Computed values

PET-MAD-S 1.6 (machine-learned potential) run on Cd4SSeTe2 (space group P2/m) finished: Hill shear modulus = 26.79 GPa, Hill-averaged Young's modulus = 69.87 GPa
PET-OMAD-S (machine-learned potential) run on Ag2Cu2SeTe (space group P4mm) finished: Hill shear modulus = 6.81 GPa, Hill-averaged Young's modulus = 19.82 GPa, elastic modulus C11 = 107.1 GPa, elastic modulus C12 = 53.19 GPa, elastic modulus C13 = 60.47 GPa, elastic modulus C33 = 103.0 GPa
PET-MAD-S 1.6+D3(BJ) (machine-learned potential) run on Ga3PAsSb (space group Imm2) finished: Hill shear modulus = 40.29 GPa, Hill-averaged Young's modulus = 100.0 GPa, ν_VRH = 0.242, empirically estimated Vickers hardness = 6.083 GPa, polycrystalline longitudinal sound velocity = 4.787 km/s, transverse wave speed cT in a polycrystalline solid = 2.794 km/s
PET-MAD-S 1.6 (machine-learned potential) run on SnSi4CGe4 (space group R3m) finished: Hill shear modulus = 41.80 GPa, Hill-averaged Young's modulus = 107.0 GPa, elastic modulus C11 = 127.5 GPa, elastic modulus C12 = 56.78 GPa, elastic modulus C13 = 46.13 GPa, elastic modulus C33 = 180.8 GPa
PET-OMAD-S (machine-learned potential) run on calcium boride (space group Pm-3m) finished: Hill shear modulus = 73.48 GPa, Hill-averaged Young's modulus = 188.0 GPa, elastic modulus C11 = 403.9 GPa, elastic modulus C12 = 10.95 GPa, elastic modulus C44 = 32.54 GPa, ν_VRH = 0.279 [measured: Young's modulus = 451 GPa (CaB6 type)]
MACE-MPA-0 (machine-learned potential) run on NiCd2Al (space group Pm) finished: Hill shear modulus = 21.15 GPa, Hill-averaged Young's modulus = 56.29 GPa, ν_VRH = 0.330, polycrystalline longitudinal sound velocity = 3.427 km/s, transverse wave speed cT in a polycrystalline solid = 1.725 km/s, elastic-constant Debye temperature TD = 219.2 K
PET-MAD-S 1.6 (machine-learned potential) run on Hf3Zr3CN5 (space group Cm) finished: Hill shear modulus = 162.1 GPa, Hill-averaged Young's modulus = 396.5 GPa, ν_VRH = 0.224, polycrystalline longitudinal sound velocity = 6.638 km/s, transverse wave speed cT in a polycrystalline solid = 3.961 km/s, elastic-constant Debye temperature TD = 571.1 K
PET-OMat-S (machine-learned potential) run on Ni3Ag3Sn2 (space group Pm) finished: Hill shear modulus = 28.48 GPa, Hill-averaged Young's modulus = 77.94 GPa, ν_VRH = 0.369, polycrystalline longitudinal sound velocity = 3.808 km/s, transverse wave speed cT in a polycrystalline solid = 1.737 km/s, elastic-constant Debye temperature TD = 230.3 K
PET-OMat-S (machine-learned potential) run on AgCuIn2Se4 (space group Ama2) finished: Hill shear modulus = 15.40 GPa, Hill-averaged Young's modulus = 41.63 GPa, maximum zone-centre vibrational frequency of the computational cell = 213.8 cm-1, energy relative to the I-4 ordering = 34.82 meV per atom, ν_VRH = 0.352, polycrystalline longitudinal sound velocity = 3.510 km/s
MACE-MPA-0 (machine-learned potential) run on CuRu2P2I2 (space group F-43m) finished: Hill shear modulus = 7.21 GPa, Hill-averaged Young's modulus = 20.75 GPa, elastic modulus C11 = 58.87 GPa, elastic modulus C12 = 55.17 GPa, elastic modulus C44 = 16.23 GPa
PET-OMat-S (machine-learned potential) run on Ge3C (space group P-6m2) finished: Hill shear modulus = 41.38 GPa, Hill-averaged Young's modulus = 101.1 GPa, elastic modulus C11 = 98.87 GPa, elastic modulus C12 = 15.66 GPa, elastic modulus C13 = 44.14 GPa, elastic modulus C33 = 179.9 GPa
revPBE run on Sn2N2S (space group Immm) finished: Hill shear modulus = 50.41 GPa, Hill-averaged Young's modulus = 126.2 GPa, ν_VRH = 0.252, polycrystalline longitudinal sound velocity = 5.313 km/s, transverse wave speed cT in a polycrystalline solid = 3.059 km/s, elastic-constant Debye temperature TD = 383.5 K
EAM (force field) run on FeCo8Ni (space group P3m1) finished: Hill shear modulus = 62.70 GPa, Hill-averaged Young's modulus = 168.5 GPa, elastic modulus C11 = 258.0 GPa, elastic modulus C12 = 158.3 GPa, elastic modulus C13 = 111.2 GPa, elastic modulus C33 = 338.3 GPa
SevenNet-0 (machine-learned potential) run on RuNiCu (space group P3m1) finished: Hill shear modulus = 48.01 GPa, Hill-averaged Young's modulus = 131.1 GPa, elastic modulus C11 = 239.3 GPa, elastic modulus C12 = 152.2 GPa, elastic modulus C13 = 100.2 GPa, elastic modulus C33 = 281.1 GPa
PET-MAD-S 1.6 (machine-learned potential) run on Li3Zn2Bi2 (space group C2/m) finished: Hill shear modulus = 13.30 GPa, Hill-averaged Young's modulus = 35.21 GPa
PET-OMat-S (machine-learned potential) run on V2SiGe3 (space group Amm2) finished: Hill shear modulus = 96.33 GPa, Hill-averaged Young's modulus = 235.5 GPa
MACE-MPA-0 (machine-learned potential) run on Hf4WC5 (space group R-3m) finished: Hill shear modulus = 203.1 GPa, Hill-averaged Young's modulus = 500.6 GPa, elastic modulus C11 = 563.9 GPa, elastic modulus C12 = 169.6 GPa, elastic modulus C13 = 193.2 GPa, elastic modulus C33 = 569.0 GPa
PET-MAD-S 1.6 (machine-learned potential) run on NbSiC2 (space group R3m) finished: Hill shear modulus = 98.34 GPa, Hill-averaged Young's modulus = 253.2 GPa, elastic modulus C11 = 354.4 GPa, elastic modulus C12 = 77.98 GPa, elastic modulus C13 = 135.9 GPa, elastic modulus C33 = 391.8 GPa
SevenNet-l3i5 (machine-learned potential) run on Sn4ZrGe3 (space group P3m1) finished: Hill shear modulus = 9.40 GPa, Hill-averaged Young's modulus = 26.69 GPa, elastic modulus C11 = 62.92 GPa, elastic modulus C12 = 40.88 GPa, elastic modulus C13 = 52.75 GPa, elastic modulus C33 = 105.3 GPa
PET-OMat-S+D3(BJ) (machine-learned potential) run on Mg4SSeTe2 (space group P-42m) finished: Hill shear modulus = 13.30 GPa, Hill-averaged Young's modulus = 36.36 GPa, elastic modulus C11 = 57.35 GPa, elastic modulus C12 = 41.63 GPa, elastic modulus C13 = 39.35 GPa, elastic modulus C33 = 55.12 GPa
GFN1-xTB (tight binding) run on titanium(III) nitride (space group Fm-3m), at a pressure of 9 GPa finished: Hill shear modulus = 112.2 GPa, Hill-averaged Young's modulus = 295.6 GPa, elastic modulus C11 = 425.4 GPa, elastic modulus C12 = 189.9 GPa, elastic modulus C44 = 108.7 GPa, ν_VRH = 0.317 [measured: TiN (Fm-3m) at ambient pressure: Young's modulus = 450 GPa (298 K), Poisson's ratio = 0.25; TiN (cubic, Fm-3m) at ambient pressure: shear modulus = 192 GPa, C11 = 625 GPa, C12 = 165 GPa, C44 = 163 GPa]
PET-OMAD-S (machine-learned potential) run on MgHg3S2Se2 (space group P3m1) finished: Hill shear modulus = 11.99 GPa, Hill-averaged Young's modulus = 33.41 GPa, elastic modulus C11 = 70.15 GPa, elastic modulus C12 = 47.48 GPa, elastic modulus C13 = 37.98 GPa, elastic modulus C33 = 79.22 GPa
SevenNet-0 (machine-learned potential) run on LuGa3O6 (space group Cm) finished: Hill shear modulus = 52.46 GPa, Hill-averaged Young's modulus = 139.9 GPa, ν_VRH = 0.334, polycrystalline longitudinal sound velocity = 5.639 km/s, transverse wave speed cT in a polycrystalline solid = 2.817 km/s, elastic-constant Debye temperature TD = 410.3 K
PET-OMAD-S (machine-learned potential) run on HfTaC2 (space group C2/m), ordered, space group C2/m finished: Hill shear modulus = 168.7 GPa, Hill-averaged Young's modulus = 418.5 GPa, maximum zone-centre vibrational frequency of the computational cell = 665.1 cm-1, energy relative to the Cm ordering = 2.817 meV per atom, ν_VRH = 0.240, polycrystalline longitudinal sound velocity = 5.971 km/s [measured: HfTaC2 (alloy, Fm-3m): Young's modulus = 549 GPa (95.7% dense)]